First-principles data

Compound & Space group & measured & Theory & Result \\
\hline
Bi(SO$_4$)F & No. 12 & - & DFT-HSE06 & calculated band-gap energy 5.67 eV \\
AgCoF$_5$ & No. 15 & - & DFT-HSE06 & max. atomic moment 3.14 Bohr magnetons; magnetic polarization J 0.00 T; energy of the lowest non-ferromagnetic order relative to the ferromagnetic state -28 meV per magnetic atom \\
Ga$_2$Si$_2$O$_7$ & No. 14 & - & DFT-r2SCAN & ε$_{elec}$ from r2SCAN 3.04 \\
inverse spinel Mg$_2$SnO$_4$ & No. 74 & - & DFT-r2SCAN & average potential for lithium uptake down to 1.5 V 1.92 V; Li storage capacity down to 1.5 V 154 mAh/g; volume change on Li uptake down to 1.5 V 9 %; share of the capacity that could be charge-compensated by complete reduction of tin 100 % \\
half-Heusler MgNiSb & - & - & DFT-r2SCAN & calculated band-gap energy 0.00 eV \\
Na2C2O4 & P21/c & - & DFT-HSE06 & calculated min. direct gap 5.14 eV \\
Co$_4$Al & No. 87 & - & DFT-r2SCAN & net magnetic moment μ 1.30 μB/atom \\
CaSiO$_3$-walstromite & - & volume 13.26 Å³/atom (diffraction) & DFT-r2SCAN & average volume per atom 12.5 Å³ per atom \\